Calculated properties

Compound	Symmetry	Case	Theory	Result	experiment
CaAl4	I4/mmm, #139	-	r2SCAN	formation energy -0.22 eV per atom	-
osmium diselenide	Pnnm, #58	-	r2SCAN	volume 18.6 Å³ per atom	OsSe2 (Pa-3): volume 17.52 Å³/atom (diffraction)
Ta3TeSe5	Cm, #8	-	r2SCAN+rVV10	formation energy -0.83 eV per atom	-
LiLuSe2	P3m1, #156	-	r2SCAN	density 5.83 g/cm³; energy above competing phases 24 meV/atom; cohesive energy 4.62 eV/atom	-
Re2TcB	Cmcm, #63	-	time-dependent LDA	main peak of electron energy loss by TDDFT 28.7 eV	-
ScNiP	Pnma, #62	-	r2SCAN	net magnetic moment 0.00 μB per atom	-
Cu5In6	P4/mmm, #123	-	PBE	density 8.02 g/cm³; energy above competing phases 114 meV/atom; cohesive energy 2.76 eV/atom; states at Fermi level 0.35 per eV per atom	-
KLiHfTe3	Cmcm, #63	-	PBEsol, harmonic	lowest optical phonon at Γ (negative if imaginary) by PBEsol 29 cm⁻¹; highest phonon at Γ without the LO shift by PBEsol 384 cm⁻¹; lowest phonon among the waves that double the cell (negative if imaginary) by PBEsol 16 cm⁻¹; most imaginary phonon (negative, or 0 if there is none) by PBEsol 0 cm⁻¹; top of the phonon spectrum by PBEsol 387 cm⁻¹; mean phonon frequency by PBEsol 137 cm⁻¹	-
BiTaO4	P-1	temperature: 300	Boltzmann equation in r2SCAN	mean lattice thermal conductivity in r2SCAN at 300 K 2.12 W/(m K); lattice thermal conductivity in its worst direction at 300 K by the Boltzmann equation in r2SCAN 1.80 W/(m K); ratio of the best direction's lattice thermal conductivity to the worst's at 300 K by the Boltzmann equation in r2SCAN 1.39; mean width of the phonons, as a share of their frequency, in r2SCAN at 300 K 4.0 %; share of the lattice thermal conductivity that is tunnelling between modes at 300 K by the Boltzmann equation in r2SCAN 31 %	-
zinc-blende CuCl	F-43m	-	a calculation of effective masses (r2SCAN on HSE06's structure, without spin-orbit coupling)	mean hole mass 1.92 mₑ; density-of-states mass of the electrons 0.28 mₑ; electron mass in the lightest direction 0.29 mₑ; electron mass in the heaviest direction 0.29 mₑ; electrons' distance to the next band at their edge 5.00 eV; density-of-states mass of the holes 4.99 mₑ	hole mass 2 m_e (experimental value from a literature table), electron mass 0.5 m_e (quoted handbook value)
Rb2Ca2SbAs	P4mm	-	r2SCAN+rVV10	formation energy -1.01 eV per atom	-
lead chloride	Fm-3m, #225	-	r2SCAN, of the electrons alone, at long wavelengths	refractive index 2.062; birefringence 0.000	PbCl2 (cotunnite, Pnma): refractive index 2.2172 (at 589 nm)